Computed values

When Y<sub>2</sub>Ga<sub>2</sub>ICl<sub>7</sub> (P1) is calculated with r2SCAN+rVV10 (remark: doubtful), the direction-averaged hole mass m<sub>h</sub> (harmonic mean) is 1.473 m_0.
When a neutral manganese vacancy defect (VMn) (9-fold site) in Ca<sub>2</sub>Mn<sub>2</sub>O<sub>2</sub>SSe (P1) (32-atom host supercell) is calculated with r2SCAN+rVV10, the total spin magnetic moment of the cell is 3 μB and the highest spin magnetic moment among all atomic sites is 4.015 μB.
When a freestanding sheet of ZrSnS<sub>4</sub> (C2/c) (number of layers: 2) is calculated with HSE06+D3, the electron affinity χ is 5.55 eV.
When the (11-20) surface plane of InGaAlAs<sub>3</sub> (P3m1) (10.3 Å thick film) is calculated with HSE, the E<sub>vac</sub> − E<sub>VBM</sub> is 5.47 eV.
When a lead-on-indium substitution (PbIn) in a sheet of InSbSe<sub>3</sub> (14.3% Pb substitution) is calculated with r2SCAN+rVV10, the total spin magnetic moment of the cell is 0.967 μB and the highest spin magnetic moment among all atomic sites is 0.090 μB.
When neutral gallium on the phosphorus site (GaP) (site 2 of 6) in Ga<sub>7</sub>P<sub>6</sub>Sb (R3m) (42-atom cell, chemical potentials of the pure elements) is calculated with MACE-MPA-0 (machine-learned potential), the E<sub>form</sub> is 1.45 eV.
When a gold-on-silver substitution (AuAg) (9-fold site) in α-magnesium silver antimonide (substitution level 1/8) is calculated with HSE, the calculated energy gap between occupied and unoccupied states is 0.189 eV and the calculated maximum gap around the Fermi energy is 0.216 eV. Experiment gives undoped MgAgSb (I-4c2) a band gap of 0.16 eV (estimate from experiment).
We ran HSE on LiCuAl2Se4 (I-42m) and found that its heat of formation is -1.01 eV atom⁻¹.
We ran MACE-MPA-0 (machine-learned potential) on Sr2PdCuAs2 (P-6m2) and found that its lowest ω<sub>opt</sub>(Γ) (< 0 if imaginary) is 66.56 1/cm.
We ran r2SCAN+D3(BJ) on a bismuth-on-tellurium substitution (BiTe) (site 3 of 6) in WMoSeTe<sub>3</sub> (Pm) (8.33% Bi substitution) and found that its density of states within about 0.4 eV of the Fermi energy is 0.351 states/eV per atom.
When neutral platinum on the copper site (PtCu) in Ca<sub>2</sub>Pt<sub>3</sub>Cu (R-3m) (24-atom cell, chemical potentials of the pure elements) is calculated with r2SCAN+SOC (remark: doubtful: it includes the strain energy of another functional's geometry), the E<sub>form</sub> is -0.59 eV.
We ran r2SCAN+rVV10 on a sodium-on-lithium substitution (NaLi) in layered LiRhO<sub>2</sub> (substitution level 1/13) and found that its energy of substitution is 0.53 eV.